Calculated properties

FeNi2Ge2As [Pnma] / DFT-r2SCAN / volume: 14 Å³/atom
Hf2ON2 [C2/m] / DFT-HSE06 / volume: 14 Å³/atom
FeSi [P21/c] / DFT-r2SCAN / volume: 11 Å³/atom
Pb3ZrO5 [P-1] / r2SCAN+rVV10 / volume: 17 Å³/atom
LaGeO2(PO4) [P-421m] / r2SCAN+rVV10 / volume: 13 Å³/atom
Nb2MoTe4 [P4/m] / r2SCAN+rVV10 / volume: 32 Å³/atom
L21 Mn2TiAl / DFT-r2SCAN / volume: 14 Å³/atom
SrCuMn2O5 [Cmcm] / r2SCAN+U / volume: 13 Å³/atom
Au6AlSi [C2] / DFT-r2SCAN / volume: 18 Å³/atom
In2Ge3Sb2 [Pc] / r2SCAN+rVV10 / volume: 29 Å³/atom
In2Sn3Si2 [Pm] / DFT-r2SCAN / volume: 29 Å³/atom
LiMnAs [P4/nmm] / r2SCANh / volume: 18 Å³/atom; vs experiment: volume 18.72 Å³/atom (diffraction)